{"formula": "HfTi₃O₈", "sg": "P2, #3", "xc": "HSE", "remark": "without LO-TO splitting", "highest-frequency Γ mode without LO–TO splitting [cm^-1]": 829}
{"formula": "CaBiGaTiO₆", "sg": "Pc, #7", "xc": "r²SCANh", "remark": "without LO-TO splitting", "highest-frequency Γ mode without LO–TO splitting [cm^-1]": 758}
{"formula": "BaZnGeO4", "sg": "P63", "xc": "r²SCAN+rVV10", "remark": "without LO-TO splitting", "highest-frequency Γ mode without LO–TO splitting [cm^-1]": 810}
{"formula": "HgCdSi₂As₄", "sg": "I-4, #82", "xc": "HSEsol", "remark": "without LO-TO splitting", "highest-frequency Γ mode without LO–TO splitting [cm^-1]": 401}
{"formula": "Na₂CaMg₃Al₂S₈", "sg": "P1, #1", "xc": "r²SCAN", "remark": "without LO-TO splitting", "highest-frequency Γ mode without LO–TO splitting [cm^-1]": 462}
{"formula": "CaGe₂(BO₃)₂", "sg": "R-3, #148", "xc": "HSE", "remark": "without LO-TO splitting", "highest-frequency Γ mode without LO–TO splitting [cm^-1]": 1256}
{"formula": "TiVO₃", "sg": "R3c, #161", "xc": "r²SCAN+U", "remark": "without LO-TO splitting", "highest-frequency Γ mode without LO–TO splitting [cm^-1]": 644}
{"formula": "lithium iodide (LiI)", "sg": "P4/nmm, #129", "expt.": "LiI (Fm-3m): highest zone-centre phonon = 144 cm⁻¹ (film, far-infrared transmission)", "xc": "r²SCAN+D4", "remark": "without LO-TO splitting", "highest-frequency Γ mode without LO–TO splitting [cm^-1]": 293}
{"formula": "Na₆SrCaFe₄(PO₄)₆", "sg": "R-3, #148", "xc": "r²SCAN+U", "remark": "without LO-TO splitting", "highest-frequency Γ mode without LO–TO splitting [cm^-1]": 1138}
{"formula": "gadolinia (Gd₂O₃)", "sg": "C2/m, #12", "expt.": "Gd2O3 (Ia-3): highest zone-centre phonon = 569 cm⁻¹ (powder, Raman)", "xc": "r²SCAN", "remark": "without LO-TO splitting", "highest-frequency Γ mode without LO–TO splitting [cm^-1]": 605}
{"formula": "KLiSn₂Te₃", "sg": "P6₃mc, #186", "xc": "r²SCANh", "remark": "without LO-TO splitting", "highest-frequency Γ mode without LO–TO splitting [cm^-1]": 347}
{"formula": "Ag₂TaNbO₆", "sg": "R3, #146", "xc": "HSE", "remark": "without LO-TO splitting", "highest-frequency Γ mode without LO–TO splitting [cm^-1]": 930}
{"formula": "chalcopyrite CuBSe2", "sg": "I-42d", "xc": "HSE", "remark": "without LO-TO splitting", "highest-frequency Γ mode without LO–TO splitting [cm^-1]": 610}
{"formula": "Lu3Al5O12", "sg": "Ia-3d", "expt.": "Lu3Al5O12 (Ia-3d): highest zone-centre phonon = 864 cm⁻¹ (polycrystal, doped, 295 K, Raman scattering)", "xc": "PBE0", "remark": "without LO-TO splitting", "highest-frequency Γ mode without LO–TO splitting [cm^-1]": 886}
{"formula": "InSi2P", "sg": "Pca21", "xc": "r²SCAN+rVV10", "remark": "without LO-TO splitting", "highest-frequency Γ mode without LO–TO splitting [cm^-1]": 498}
{"formula": "GaAlF6", "sg": "R-3", "xc": "r²SCAN", "remark": "without LO-TO splitting", "highest-frequency Γ mode without LO–TO splitting [cm^-1]": 681}